Formula	Symmetry	Case	Functional	Remark	Volume [Å³ per atom]	experiment
magnesium lanthanum manganese oxide MgLa2MnO6	R-3	-	DFT (PBEsol)	-	11.4	-
Ru3PtAl4 intermetallic	R-3m	-	DFT (PBEsol)	-	13.4	-
Mn4Ni5 intermetallic	I4/mmm	-	PET-OMat-S (machine-learned potential)	not the ground state	11.2	-
Co3CuAl3 intermetallic	R3m	uniaxial [0001] strain of -1.5%	DFT (PBEsol)	doubtful	12.2	-
AgAu4PdSn2 intermetallic	Pm	ordering with Pm symmetry, 67% of pairs unlike	DFT (r2SCAN)	-	18.8	-
Zr2Rh4FeNi intermetallic	Cmmm	-	MACE-MPA-0 (machine-learned potential)	-	15.3	-
PtAg intermetallic	Fd-3m	-	DFT (PBEsol)	-	15.6	-
V4WC4P	R-3m	-	DFT (PBEsol)	-	10.0	-
CrFePt2 intermetallic	Pmma	-	PET-OMat-S (machine-learned potential)	-	13.3	-
Pb2SSe	P4mm	-	r²SCAN+rVV10	-	27.8	-
C6Br8O4	P-1	at 3 GPa	r²SCAN+D3(BJ)	-	18.2	-
WPt4Ag3	I4/mmm	-	DFT (r2SCAN)	-	16.0	-
cadmium gallium bismuth selenide CdGa4Bi4Se	R3m	pressure: 6 GPa	PET-OMat-S (machine-learned potential)	-	29.2	-
HfWSe4	P2/m	+0.75% biaxial strain in the (001) plane	r²SCAN+rVV10	-	22.7	-
TiSHCl	R3m	(0001) in-plane biaxial strain of +1.6%	HSE06+D3	-	15.0	-
Mo2NiPt intermetallic	Pmm2	pressure: 2 GPa	EAM (force field)	-	14.6	-
RuZn7 intermetallic	Fm-3m	uniaxial [001] strain of +2%	PET-MAD-S 1.6 (machine-learned potential)	-	13.9	-
LaYNi4Ga2 intermetallic	P-6m2	(0001) in-plane biaxial strain of +1.2%	SevenNet-0 (machine-learned potential)	-	17.6	-
Ti6Mo7	R-3m	-	MACE-MPA-0 (machine-learned potential)	-	16.8	-
RhCu7 intermetallic	Fm-3m	(001) in-plane biaxial strain of -2%	GFN1-xTB (tight binding)	-	13.6	-
potassium nickel oxide K4NiO4	C2/m	FM ordering	DFT (PBEsol)	-	17.2	-
InB3N2P2	Pm	-	r²SCAN-L	-	15.4	-
lanthanum iridium arsenide LaIrAs	I41md	uniaxial [100] strain of -1.5%	DFT (PBEsol)	-	21.5	-
gold indium bismuth antimonide Au9In3Bi2Sb	R3	-	DFT (r2SCAN)	-	22.9	-
Ge2Bi2Te5	Cm	-	hybrid DFT (HSE06)	-	33.0	-
NaAlSiO4	I-4	I-4 order with 33% unlike pairs	hybrid DFT (HSE06)	-	13.7	NaAlSiO4 (P32): volume = 13.44 Å³/atom (300 K, diffraction)
Ag3Ga2 intermetallic	P-3m1	-	DFT (r2SCAN)	-	18.8	-
Ca4Mg2As2BiSb	Cm	uniaxial [001] strain of +1%	LAK	-	29.1	-
Mo2Mn intermetallic	I4/mmm	-	MACE-MPA-0 (machine-learned potential)	not the ground state	14.6	-
MgPbZnSe3	P63mc	at 6 GPa	DFT (r2SCAN)	-	25.6	-
In5N2As3	Imm2	-	DFT (PBEsol)	-	22.2	-
C6Cl2N2S4	P21/c	pressure: 6 GPa	rVV10	-	13.7	C6Cl2N2S4 (P21/c) at ambient pressure: volume = 16.90 Å³/atom (293 K, diffraction)